DFT (PBEsol) run on Co2PtAl (Pmmm) finished: average volume per atom = 12.2 Å3/atom
PW91 run on RbMgHBr2 (Pmmm) finished: calculated lowest direct band-gap energy E_dir = 4.164 eV
GW (G0W0@PBE) run on cubic LaAlO3 (Pm-3m), +1.5% biaxial strain in the (001) plane, other dimensions held finished: calculated lowest direct band-gap energy E_dir = 4.807 eV [expt.: unstrained LaAlO3 (perovskite, R-3c): band gap 5.6 eV]
MACE-MPA-0 (machine-learned potential) run on BaSrNbTiO6 (Pmmm) finished: average volume per atom = 13.4 Å3/atom
DFT (PBEsol) run on cubic potassium bismuthide, uniaxial [110] strain of +2%, laterally clamped (remark: without LO-TO splitting) finished: highest optical phonon frequency at Γ = 111 cm-1
DFT (PBEsol) run on InAlO3, 2D form finished: lowest optical-branch frequency at the BZ center (negative for an imaginary mode) = -35.93 cm-1
DFT (PBEsol) run on Sr2HfTiO6 (P4/mmm) finished: average volume per atom = 12.8 Å3/atom
HSE06@PBE run on Ge3Si3N8 (R3), +1.6% (0001) biaxial strain, out-of-plane dimension fixed finished: calculated lowest direct band-gap energy E_dir = 4.346 eV
DFT (PBE) run on Hf2ZrSnO8 (I-42m) finished: hole conductivity effective mass (directional harmonic mean) = 1.598 m_0
DFT-LDA run on Na2PtO2 (Immm), +1.2% biaxial strain in the (001) plane finished: average volume per atom = 13.1 Å3/atom [expt.: unstrained Na2PtO2 (Immm): volume 13.71 Å³/atom (diffraction)]
DFT (PBEsol) run on MoLi7 (Fm-3m) finished: calculated bandgap energy = 0.00 eV
DFT (PBE) run on TaNbN2 (P-6m2) finished: bulk elastic modulus = 327 GPa
WC run on Sn5Si3 (P3m1) finished: DOS within ~0.2 eV of E_F = 0.150 states/eV per atom
PET-OMat-S (machine-learned potential) run on Nb2TiC (P6_3/mmc) finished: lowest optical-branch frequency at the BZ center (negative for an imaginary mode) = 32.48 cm-1
DFT (r2SCAN) run on SrZn2N2 (P2/m) finished: cell parameter a = 4.073 Å, length of lattice vector b = 3.398 Å, unit cell dimension c = 5.607 Å, mass density = 5.509 g cm⁻³, mean NN distance = 2.094 Å, conventional unit cell angle β = 106.9 degrees
DFT (PBEsol) run on Sn3Si4C3Ge4 (R3m) finished: DOS within ~0.4 eV of E_F = 0.276 states/eV per atom